Computed values

* Mg2Cd2HgTe5 in R3m, at 1.5 gigapascals: DFT (PBEsol) volume 32.7 Å^3/atom
* BaRh2Sn in R-3m, -0.75% uniaxial deformation along [0001]: r²SCAN+SOC volume 25.2 Å^3/atom
* TiZrNi2 in Amm2: SevenNet-l3i5 (machine-learned potential) volume 15.4 Å^3/atom
* Sn2GeS2Se4 in P3m1: PET-OMAD-S+D3(BJ) (machine-learned potential) (remark: doubtful: it relaxed to a cell whose proportions differ from the given one's by over 8%) volume 21.6 Å^3/atom
* V4N in Cmmm: MS-PBEl volume 11.8 Å^3/atom
* Fe3PtB2 in Fmm2: DFT (PBEsol) volume 9.7 Å^3/atom
* TaAu2Cu in P4/mmm: AM05 volume 15.5 Å^3/atom
* ZrS2 in Pbca: BEEF-vdW volume 20.3 Å^3/atom
* Ba2MgAs2 in Cmc2_1: DFT (PBEsol) volume 31.5 Å^3/atom
* TiHfV2N4 in P3m1: DFT (PBEsol) volume 11.1 Å^3/atom
* LaAgSi in I4_1md: PET-MAD-S 1.6 (machine-learned potential) volume 23.7 Å^3/atom
* La2OCl in R-3m: HSE03+SOC volume 21.0 Å^3/atom
* cristobalite-type GeO2 in P4_12_12, -0.5% (100) biaxial strain: r2SCAN meta-GGA volume 14.6 Å^3/atom; vs experiment: unstrained GeO2 (P42/mnm): volume 9.22 Å³/atom (diffraction)
* ZrTe in P4/nmm: HSE06 hybrid DFT volume 25.3 Å^3/atom; vs experiment: ZrTe (P-6m2): volume 23.68 Å³/atom (diffraction)
* BaO in P6_3mc: r2SCAN meta-GGA volume 24.4 Å^3/atom
* CaLa2TiO6 in C2/m: MACE-MPA-0+D3(BJ) (machine-learned potential) volume 13.5 Å^3/atom
* Fe6AlGe in P4/mmm: BEEF-vdW volume 12.2 Å^3/atom
* Ca2CdO3 in P-3m1: PET-OMAD-S (machine-learned potential) volume 13.3 Å^3/atom
* MoPd4 in R-3m, +0.75% biaxial strain in the (0001) plane: TM volume 15.0 Å^3/atom
* SrCu2In2 in I4/mmm: HSE06 hybrid DFT volume 22.7 Å^3/atom
* Ge2Si in Imm2, -4.5% uniaxial deformation along [001]: r2SCAN meta-GGA volume 21.3 Å^3/atom
* SrCuO2 in Cmcm, at 7.5 GPa: r2SCAN meta-GGA volume 13.3 Å^3/atom
* Sr2Mg3AsP7 in Cm: PET-OMAD-S (machine-learned potential) volume 20.9 Å^3/atom
* ordered BaSe0.75Te0.25 in Pmmm: DFT (PBEsol) volume 36.8 Å^3/atom